First-principles data

CsYSnCl₆ (P312, #149) (ε_biax = -0.75% in the (0001) plane) was studied in DD-RSH-CAM, where its calculated direct band gap equals 6.593 eV. GeO₂ (Ima2, #46) (+2% [100] uniaxial strain, lateral dimensions fixed) was studied in r2SCAN, where its calculated direct band gap equals 4.500 eV. In the lab, unstrained GeO2 (rutile, P42/mnm) shows a band gap of 4.68 eV (10 K, optical absorption). GeSi₆C₇ (R3m, #160) was studied in PBEsol, where its calculated direct band gap equals 3.003 eV. Within B3LYP, wolframite-type GaTaO₄ is found to have a calculated direct band gap of 5.587 eV. Within HSE06, Ba₂CuO₂F (R3̄m, #166) ((0001) plane strained biaxially by +2%, remaining dimensions unchanged) is found to have a calculated direct band gap of 3.793 eV. GaAl₆BN₈ (P4̄m2, #115) (ε_biax = +2% in the (001) plane) was studied in mBJ, where its calculated direct band gap equals 4.441 eV. Within GW (G0W0 from HSE06), ScRbO₂ (R3̄m, #166) is found to have a calculated direct band gap of 3.083 eV. Within HSE12s, ZrHf₂S₂Se₄ (P3m1, #156) is found to have a calculated direct band gap of 1.764 eV. Within HSE06, PtTe2 (Fd-3m) is found to have a calculated direct band gap of 0.953 eV. In experiments on PtTe2 (layered 1T, P-3m1), the band gap is 0.5 eV (monolayer, scanning tunneling spectroscopy). downeyite (SeO₂) ([110]–[001] shear strain: +1.5%) was studied in HISS, where its calculated direct band gap equals 6.123 eV. Mg₂CdZn₂Se₅ (I4̄m2, #119) was studied in HISS, where its calculated direct band gap equals 3.032 eV, its mh* (harmonic average over directions) equals 0.417 m_0, its Hill-averaged shear modulus GH equals 22.01 GPa, its Hill-averaged Young's modulus equals 58.57 GPa, its elastic stiffness coefficient c11 equals 94.17 GPa and its elastic stiffness coefficient c12 equals 29.56 GPa. GaAl₂P₂As (I4̄m2, #119) (+4.5% [110] uniaxial strain, lateral dimensions fixed) was studied in rSCAN, where its calculated direct band gap equals 1.813 eV.